crystal  symmetry  system  theory  remark  result  expt.
ordered GeS0.5Se0.5  -  sheet, in-plane strain: +1.2%, biaxial  LDA (VWN)  -  calculated direct band gap 1.164 eV  -
Pb2SnTiO6  R3m  -  DFT (LDA)  -  directionally averaged hole effective mass (harmonic mean) 0.868 m₀  -
tetragonal Ru2Ge3  No. 139  -  DFT-r2SCAN  -  magnetic moment per atom 0.26 μ_B/atom  -
NaCuO  I4/mmm  -3.6% biaxial strain in the (001) plane  DFT-PBE  doubtful  lattice strain Δd/d_0 of the (001) planes 2.095 %  -
monoclinic CdZnHg3SeTe4  No. 8  biaxial ε_∥ = +1.6%, (010) plane  DFT-PBE  -  longest center-to-vertex distance in the Se coordination polyhedron 2.764 Å; lattice strain Δd/d_0 of the (010) planes -1.258 %  -
cubic Co4NbTi  No. 216  -  LDA (VWN)  -  mean density of states in a window of roughly ±0.2 eV centred on E_F 1.453 states/eV per atom  -
trigonal PtTe2  No. 164  +2% (10-10) biaxial strain, out-of-plane dimension fixed  PBE+D3(BJ)  without LO-TO splitting  highest phonon wavenumber at q = 0 (without LO–TO splitting) 165 cm⁻¹  -
cubic NiCdAg3Se4  No. 215  -  DFT-PBEsol  -  magnetic moment per atom 0.11 μ_B/atom  -
trigonal ordered Hg0.25Zn0.75S  No. 156  biaxial ε_∥ = -1%, (10-10) plane  PBE0@PBE  -  calculated E_g 2.70 eV  -
tetragonal ordered Mg0.5Zn0.5O  No. 115  +3% [100]/[001] shear strain  DFT-PBE  -  lowest optical-branch frequency at the BZ center (negative for an imaginary mode) 180.8 cm⁻¹; relative permittivity ε_r (electronic contribution, averaged over directions) 3.776  -
YSc2InN4  Cccm  -  PW91  -  conduction-band effective mass 0.28 m₀  -
monoclinic AgW3  No. 10  pressure: 2.5 GPa  rev-vdW-DF2  -  cell volume per atom 16.1 Å³ per atom  -
orthorhombic Al2TaTi  No. 47  pressure: 6 GPa  DFT-PBEsol  -  longest center-to-vertex distance in the Al coordination polyhedron 2.813 Å; relative volume variation -3.778 %  -
rhombohedral FeRe3Si4  No. 146  -  revPBE  -  mean density of states in a window of roughly ±0.2 eV centred on E_F 0.583 states/eV per atom  -
orthorhombic Al3InSc2N6  No. 38  biaxial ε_∥ = +2%, (001) plane  PET-OMAD-S (machine-learned potential)  -  cell volume per atom 10.4 Å³ per atom  -
CdZnSSe  P3m1  +2% biaxial strain in the (0001) plane  PET-OMat-S (machine-learned potential)  -  lowest optical-branch frequency at the BZ center (negative for an imaginary mode) 48.47 cm⁻¹  -
MoReS4  R3m  -  rev-vdW-DF2  -  heat of formation -0.71 eV per atom  -
B3 ZnO  -  -  DFT-PBEsol  -  Voigt–Reuss–Hill shear modulus 39.58 GPa; Young's modulus E in the Hill approximation 108.8 GPa; single-crystal elastic constant C11 170.7 GPa; single-crystal elastic constant C12 132.5 GPa; single-crystal elastic constant C44 64.23 GPa  ZnO (P63mc): shear modulus 45.5 GPa (298 K, isotropic average from single-crystal elastic constants), Young's modulus 123.5 GPa (bulk reference value, conventional grain size)
Se  P3121  -1.5% biaxial strain in the (0001) plane  PBEsol+D3(BJ)  without LO-TO splitting  highest phonon wavenumber at q = 0 (without LO–TO splitting) 197 cm⁻¹  unstrained Se (trigonal, P3121): highest zone-centre phonon 237 cm⁻¹ (A1 mode, Raman scattering)
KCuCl3  Pm-3m  on the lattice of KCdCl3  LAK  -  mean density of states in a window of roughly ±0.2 eV centred on E_F 0.274 states/eV per atom; spin polarization near the Fermi level -71.56 %; highest spin moment of any atom 0.574 μB  -
AgInBi2  Immm  -  DFT-PBE  -  mean density of states in a window of roughly ±0.2 eV centred on E_F 0.493 states/eV per atom; mean carrier speed at the Fermi energy 8.571 10⁵ m/s  -
tetragonal HfBaO2S  No. 123  -  GW (G0W0 from PBE)  -  calculated E_g 3.06 eV  -
cubic TiSrO3  No. 221  -  PBEsol+U  -  cell volume per atom 11.8 Å³ per atom  volume 11.91 Å³/atom (diffraction)
orthorhombic Re2LaSiC  No. 63  -  PW91  doubtful: it includes the strain energy of another functional's geometry  heat of formation -0.44 eV per atom  -